Simulation summary

Calculations on AgBiP<sub>2</sub>S<sub>6</sub> [P-1] with DFT-HSE06 yield a theoretical band-gap energy of 1.91 eV. When it is measured, the band gap is 1.7 eV (powder, 295 K, diffuse reflectance).

Calculations on Mn<sub>2</sub>FeNbO<sub>6</sub> [R3] with GW (G₀W₀@r2SCAN) yield a theoretical band-gap energy of 2.20 eV.

Calculations on TaRh<sub>9</sub>Sn<sub>2</sub> [P4/mmm] with DFT-HSE06 yield a theoretical band-gap energy of 0.00 eV.

With DFT-HSE06, we obtain for Cs<sub>3</sub>Ag<sub>2</sub>CaBr<sub>9</sub> [P-3m1] a theoretical band-gap energy of 0.00 eV.

With DFT-HSE06, we obtain for C<sub>8</sub>H<sub>8</sub>N<sub>2</sub>O<sub>2</sub> [P-1] a theoretical band-gap energy of 3.86 eV.

With DFT-HSE06, we obtain for Li<sub>2</sub>HgNiF<sub>6</sub> [P2<sub>1</sub>/c] a theoretical band-gap energy of 3.75 eV.

With DFT-r2SCAN, we obtain for Ti2CrIr2AgAl2 [P-4m2] a theoretical band-gap energy of 0.00 eV.

Calculations on Rh2NiSn [I4/mmm] with DFT-r2SCAN yield a theoretical band-gap energy of 0.00 eV.

With DFT-HSE06, we obtain for K<sub>2</sub>Mn(SeO<sub>4</sub>)<sub>2</sub>·2H<sub>2</sub>O [P-1] a theoretical band-gap energy of 4.22 eV.

Calculations on Ca<sub>8</sub>As<sub>5</sub>H [I-4] with DFT-HSE06 yield a theoretical band-gap energy of 1.96 eV.

Calculations on UNb2O6 [C2/m] with DFT-HSE06 yield a theoretical band-gap energy of 1.86 eV.

Calculations on C<sub>17</sub>H<sub>14</sub>O<sub>7</sub> [P-1] with DFT-HSE06 yield a theoretical band-gap energy of 2.69 eV.

Calculations on Sc2Te3 [R-3c] with DFT-HSE06 yield a theoretical band-gap energy of 0.99 eV.

With DFT-HSE06, we obtain for AlHI [P-1] a theoretical band-gap energy of 2.92 eV.

With DFT-HSE06, we obtain for CaGeTe<sub>2</sub> [R-3m] a theoretical band-gap energy of 2.08 eV.

With DFT-HSE06, we obtain for Na<sub>2</sub>Sn<sub>2</sub>S<sub>3</sub> [Cm] a theoretical band-gap energy of 1.92 eV.